Calculated properties

B4NP3 (space group Cm); DFT (LDA); empirical-model Hv: 25.50 GPa; longitudinal sound speed in the polycrystalline material: 11.60 km/s; transverse elastic wave velocity in the polycrystal: 7.323 km/s; Debye temperature from elastic constants: 1117 K
InN2Sc (space group R-3m), under +1.2% of biaxial strain in the (0001) plane ({111} on the underlying cubic axes); DFT (PBEsol); lattice constant a: 3.291 angstrom; lattice constant c: 15.46 angstrom
gallium(II) sulfide (space group R3m), two-dimensional crystal, 4 layers; PBE0@PBE; calculated electronic band gap: 3.1 eV; vs measured: GaS (3-layer polytype, R3m): band gap = 2.53 eV (nanostructure, optical)
SrAl4, (100) film, about 11 Å thick, with In for the outermost Al; DFT (PBEsol); workfunction: 3.9 eV